First-principles data

## (101) Fe5B2P surface (I4/mcm, #140), P-terminated, with Fe beneath and, on the other side, Fe-terminated, with B beneath
r2SCAN meta-GGA results
mean surface excess energy per unit area: 2.42 J m⁻²
isotropic part of the mean tensile surface stress: 2.5 N/m

## 4H-SiC, vacancy–P defect pair (V_Si–P_C)
HSE06 hybrid DFT results
remark: P_C–v_Si can rearrange into a lower defect; v_Si(-4) may not be converged; v_Si can rearrange into a lower defect
pair binding energy (positive means attraction) for P_C[1+] + V_Si[4-] -> (P_C-V_Si)[3-]: 3.94 eV

## (101) Ga4AgCu surface (P4/mmm, #123), Ga-terminated, with Ga and CuAg beneath
r2SCAN meta-GGA results
outward relaxation of surface Ga atoms relative to the slab center: -0.14 Å

## SrBeF4 (P21/c), (001) surface, ending in F over F, Sr and BeF, from the bulk band edges
HSE06 hybrid DFT results
CBM depth below vacuum: 0.41 eV

## (0001) Mn2Na14O9 surface (P-3, #147), terminated by 3 Na, with 3 O beneath, from the bulk band edges
HSE06 hybrid DFT results
IP: 2.64 eV

## ZnSnSbP (Cc), (001) surface, ending in half a plane of SbP over ZnSn, from the bulk band edges
r2SCAN+rVV10 results
IP: 4.85 eV

## MgSO4·H2O (C2/c, #15), Mg vacancy (V_Mg)
r2SCAN with HSE06 band edges results
E_ZPL (electron capture, initial charge -1): 4.73 eV
Franck–Condon relaxation energy on electron trapping by the -1 charge state: 1.61 eV
average vibrational quantum for electron capture by a centre of charge -1: 99 meV
lower bound on the Huang–Rhys factor S for electron capture in charge state -1: 16.3
classical energy barrier to non-radiative electron capture by the defect in charge state -1: 1.52 eV
vertical emission energy for radiative electron capture by the -1 state: 3.12 eV

## (111) Hf6ScN8 surface (Fm-3m, #225), terminated by a half-occupied layer of Hf, with 4 N beneath
r2SCAN meta-GGA results
electron work function: 3.48 eV

## USbTe (P4/nmm)
r2SCAN+rVV10 results
magnetic moment per atom: 0.91 μB/atom
experimental value: saturation moment per atom 0.64 μB (5 K, spontaneous moment from easy-axis magnetisation)

## A-La2O3, substitutional C on the La site (C_La)
r2SCAN meta-GGA results
remark: C_La(-3) can rearrange into a lower defect; C_La can rearrange into a lower defect; the host may rearrange around C_La(-3)
(1+/3-) defect level above the top of the valence band: 3.25 eV

## (001) CuBiSF2 surface (Cmcm, #63), terminated by a half-occupied layer of Cu, with F beneath, from the bulk band edges
r2SCAN meta-GGA results
IP: 6.52 eV

## (01-13) 1T-CoTe2 surface, Te-terminated, with Co beneath
r2SCAN+rVV10 results
γ_surf: 0.61 J m⁻²

## KAg5S3 (P-62c), S vacancy, site 6h at 0.09 0.87 0.25
HSE06 hybrid DFT results
remark: further charges may be stable
(1+/0) defect level above the top of the valence band: 0.32 eV
(1+/0) defect level below the bottom of the conduction band: 0.89 eV

## LaY7O12 (I212121), (101) surface, ending in O over YO, Y2O2, YO, O and Y, from the bulk band edges
HSE06 hybrid DFT results
CBM depth below vacuum: 0.48 eV

## MgPSeS2 (C2/m), S vacancy
r2SCAN+rVV10 with HSE06 band edges results
ZPL position for hole capture by a center of charge -1: 3.03 eV
relaxation energy for hole capture in charge state -1: 0.93 eV
mean phonon energy ħω for hole capture at q = -1: 29 meV
lower bound on the HR factor for hole capture at charge -1: 32.5
classical hole capture barrier (q = -1): 1.18 eV
photoluminescence peak energy for radiative recombination of a valence-band hole with the defect in charge state -1: 2.09 eV

## 9R-BaMnO3 (R-3m), (10-14) surface, ending in half a plane of O over Mn
r2SCAN+U results
outward relaxation of surface O atoms relative to the slab center: 0.43 Å

## In4Sc2O9 (P-3c1, #165), substitutional Sn on the In site (Sn_In), 4d position, fractional coordinates 1/3, 2/3, 0.31, growth conditions that best promote this defect
r2SCAN with HSE06 band edges results
defect formation energy at the valence band maximum (q = +1): -3.16 eV
defect formation energy at the valence band maximum (q = 0): 0.82 eV

## CrB-type NbB (Cmcm), (010) surface, ending in Nb over B
r2SCAN meta-GGA results
mean in-plane tensile surface stress: 5.7 N/m

## (11-1) fergusonite NbYO4 surface (C2/c, #15), O-terminated, with Y beneath, from the bulk band edges
HSE06 hybrid DFT results
CBM depth below vacuum: 1.41 eV

## Cu2CdGeTe2S2 (C2), In on Cd's site, in the growth that favours it most
r2SCAN with HSE06 band edges results
defect formation energy at the valence band maximum (q = +1): -0.20 eV
defect formation energy at the valence band maximum (q = 0): 0.83 eV
defect formation energy at the valence band maximum (q = -1): 2.32 eV

## (101) ZrLuSb surface (I4/mmm, #139), Sb-terminated, with Zr beneath
r2SCAN meta-GGA results
electron work function: 4.25 eV

## (130) PbBaSi2O6 surface (Cmcm, #63), terminated by 2 O (out of Si2O2), with O, 2 Si (out of Si2O2) and Pb beneath
r2SCAN meta-GGA results
γ_surf: 0.83 J m⁻²

## (011) BaF4 surface (P21/m, #11), terminated by a half-occupied layer of F, with a half-occupied layer of F and F beneath, from the bulk band edges
r2SCAN meta-GGA results
CBM depth below vacuum: 6.84 eV

## (010) Zr2BaF10 surface (C2/c, #15), terminated by 2 F, with BaF2 beneath
r2SCAN meta-GGA results
outward relaxation of surface F atoms relative to the slab center: -0.04 Å